Calculations on the (001) surface of GeSi4 (space group C2/m) (8.3 Å film, hydrogen-capped) with rSCAN yield an electron affinity χ of 3.53 eV.
Calculations on a substitutional Bi impurity at the Te site (Bi_Te) (next to 2 Hg and 2 Zn) in orthorhombic ZnHg2Te3 (space group Imm2) (6.67% Bi) with DFT (r2SCAN) yield a computed HOMO-LUMO energy gap ΔEHL of 0.000 eV.
With DFT-PBE, we obtain for zincblende cobalt mononitride a lattice constant a of 4.262 Å, a D_calc of 6.259 g/cm3, an average nearest-neighbor distance of 1.845 Å and a minimum nearest-neighbour distance of 1.845 Å. Measurements on CoN (F-43m) find a = 4.297 Å (zincblende).
With revTPSS, we obtain for the (11-20) surface plane of rhombohedral HgMgTe2 (space group R3m) (6.9 Å film) an IP of 5.30 eV.
With DFT-PBE, we obtain for the (010) surface of CoNiSi2 (space group Pmc21) (11.5 Å film) a vacuum work function of 4.20 eV.
With rev-vdW-DF2, we obtain for an atomically thin sheet of hexagonal lead(II) bromide (space group P63mc) (2 layers) a computed band gap of 2.65 eV. As measured, bulk PbBr2 (Pnma) has an optical gap of 3.93 eV (8 K, two-photon excitation spectroscopy).
Calculations on 6R-lead(II) iodide with PET-OMAD-S+D3(BJ) (machine-learned potential) yield a mean atomic volume of 37.8 Å^3/atom. In the lab, it shows a volume of 41.84 Å³/atom (diffraction).
With MACE-MPA-0 (machine-learned potential), we obtain for a substitutional Ge impurity at the Ga site (Ge_Ga) in monoclinic Ga2InAs2Sb (space group Cm) (under -1% of biaxial strain in the (001) plane (on the ordered crystal's own axes), 1 in 10) a substitution energy of 1.00 eV.
With DFT (LDA), we obtain for a neutral Al vacancy (site 1 of 3) in WAl5 (space group P6322) (48-atom cell) a density of states within about 0.4 eV of the Fermi energy of 0.228 states/eV per atom.
Calculations on the (11-20) surface of Ga3Al2Sb5 (space group R3m) (6.6 Å film) with DFT-PBE yield an average nearest-neighbor distance of 2.685 Å, a slab thickness between the outermost nuclei of 4.922 Å and a minimum nearest-neighbour distance of 2.670 Å.
With DFT-PBEsol, we obtain for rhombohedral AlGa2ScO6 (space group R3) a me* of 0.37 m_0.
Calculations on the (11-20) surface plane of trigonal MgCd2SeTe2 (space group P3m1) (9.1 Å film) with DFT-PBE yield an average nearest-neighbor distance of 2.693 Å, a slab thickness between the outermost nuclei of 7.548 Å and a minimum nearest-neighbour distance of 2.527 Å.
Calculations on a substitutional Ga impurity at the Si site (Ga_Si) in tetragonal SnZr2SiO8 (space group I-4m2) (1 in 4) with DFT-PBE yield a total spin magnetic moment of the cell of 0.925 μB and a maximum local spin moment of 0.091 μB.
With DFT-PBE, we obtain for monoclinic sodium cuprate(III) (space group C2/m) an E_form of -1.00 eV per atom.
Calculations on α-zirconium with DFT-PBEsol yield a mean atomic volume of 22.6 Å^3/atom. Experiment gives it a volume of 23.28 Å³/atom (diffraction).
With DFT-PBEsol, we obtain for trigonal Hg3MgSO3 (space group P3m1) a D_calc of 7.989 g/cm3, an average nearest-neighbor distance of 2.196 Å, a lattice constant a of 3.785 Å, a lattice parameter c of 11.83 Å, a ⟨dNN⟩ for O of 2.148 Å and a ⟨dNN⟩ for S of 2.384 Å.